DFT results

Experimentally, Cu3Au (Pm-3m) has a = 3.754 Å (ordered, chemically ordered, synchrotron powder XRD). r²SCAN+D3 gives L12 Cu3Au (space group Pm-3m) a lattice parameter a of 3.707 Å. In the lab, GaTe (C2/m) shows a band gap of 1.65 eV (room-temperature photoluminescence peak). DD-r²SCANH with spin-orbit coupling gives m-gallium telluride (on the r2SCAN+rVV10 structure) a calculated E_g (direct) of 1.82 eV. PBE0 gives malayaite (CaSnSiO5) a calculated E_g (direct) of 6.21 eV. Experiment gives K2B6O10 (phase not stated) a formation enthalpy of -1107.4 kcal/mol (polycrystal, 298 K, solution calorimetry). DFT (PBEsol) predicts that KB3O5 (potassium triborate) (space group P21/c) has a formation energy per atom of -2.48 eV/atom.